Simulation summary

| crystal | symmetry | system | method | remark | mean atomic volume [A^3/atom] | expt. |
|---|---|---|---|---|---|---|
| LaTlInBiSe4 | P2/m | - | PBEsol | - | 29.6 | - |
| Pt3Ni4Ge4 | P3m1 | - | PET-OMat-S (machine-learned potential) | - | 14.5 | - |
| ZnInPTe | R3m | - | PBEsol | - | 26.5 | - |
| Al5NAs2Sb2 | Cm | at 0.5 GPa | r2SCAN | - | 22.8 | - |
| AuGaS2 | I-42d | - | PBEsol | doubtful | 20.7 | - |
| anatase HfO2 | - | - | r2SCAN | - | 13.8 | HfO2 (P21/c): volume = 11.53 Å³/atom (diffraction) |
| K4Pt2Te3Se | Cm | +1.6% biaxial strain in the (100) plane | r2SCAN | - | 32.0 | - |
| Tl2TaSCl5 | I4mm | - | HSE06 | - | 28.7 | - |
| LiS8 | Cm | at 1.5 GPa | PBEsol | - | 19.5 | - |
| Sr2ZrPbO6 | Pmna | - | HSE06 | - | 14.2 | - |
| ZrAgSn | P-62m | - | PET-MAD-S 1.6 (machine-learned potential) | - | 20.5 | - |
| NiCu9 | Cm | -2% uniaxial strain along [001] | MACE-MPA-0 (machine-learned potential) | - | 11.8 | - |
| CIF3 | Cmc21 | +0.75% biaxial strain in the (010) plane | HSE06+D3 | - | 21.8 | - |
| C10H4Cl5NO2S | P-1 | -3% uniaxial strain along [001] | rVV10 | - | 14.8 | unstrained C10H4Cl5NO2S (P-1): volume = 15.86 Å³/atom (294 K, diffraction) |
| AgMnPO5 | P-1 | - | MACE-MPA-0 (machine-learned potential) | - | 12.1 | - |
| NbCr2InB4 | Pmmm | - | r2SCAN | - | 10.2 | - |
| AuSnAs | C2 | - | TM | doubtful: it relaxed to a cell whose proportions differ from the given one's by over 8% | 23.4 | - |
| Ta3TiC2Pb2 | P3m1 | - | PET-OMat-S (machine-learned potential) | - | 16.4 | - |
| Sn2TiTe2Se4 | C2/m | -1% biaxial strain in the (001) plane | rev-vdW-DF2 | - | 26.6 | - |
| ordered SnS0.2Te0.8 | Imm2 | at 6 GPa | SG4 | - | 26.5 | - |
| hexagonal NiSe | - | - | PBEsol | - | 14.7 | volume = 15.55 Å³/atom (diffraction) |
| La2PtAs2 | P63/mmc | +3% biaxial strain in the (0001) plane | N12 | - | 25.1 | - |
| BaPb4Te5 | Immm | - | PBEsol | - | 35.1 | - |
| CuMg3O4 | R-3m | - | r2SCAN | - | 9.3 | - |